Calculated properties

* B2 Ga1 N4 Sb1 (Amm2): MACE-MPA-0 (machine-learned potential) (remark: doubtful: it relaxed to a cell whose proportions differ from the given one's by over 8%) mean atomic volume 9.5 A^3/atom
* As3 Ga3 Mg1 Mn6 (P-6m2), +0.8% biaxial strain in the (0001) plane: DFT (PBE) average DOS within approximately ±0.4 eV of the Fermi level 0.577 states/eV per atom, spin polarisation near the Fermi level -16.64 %, maximum spin magnetic moment on a single atom 2.190 μB, strain-induced change in total energy 1.491 meV per atom, average of the two in-plane principal stresses (tension taken as positive) 2.158 GPa
* Al3 As5 In2 (R3m): DFT-LDA hole conductivity effective mass (directional harmonic mean) 0.141 m_e
* Co7 Mn1 (P4/mmm): SevenNet-l3i5 (machine-learned potential) enthalpy of formation 0.05 eV atom⁻¹
* Mo1 S1 Te3 W1 (P3m1), +1% biaxial strain in the (0001) plane: PBEsol0 (remark: doubtful: the step to a band edge, which was taken from another method's bands, may not hold here) calculated minimum direct energy gap 1.342 eV
* Hf1 Nb1 Si4 Ta2 (Pmm2): PET-MAD-S 1.6 (machine-learned potential) enthalpy of formation -0.32 eV atom⁻¹
* Ba3 O5 Ti1 (I4/mcm), +1% biaxial strain in the (110) plane, other dimensions held: vdW-DF2 calculated minimum direct energy gap 2.765 eV
* chalcopyrite MgSiN2 (I-42d), at 5 GPa: DFT (PBE) total (electronic + ionic) dielectric constant 8.7; vs experimental value: MgSiN2 (Pna21) at ambient pressure: static permittivity = 9.5 (powder)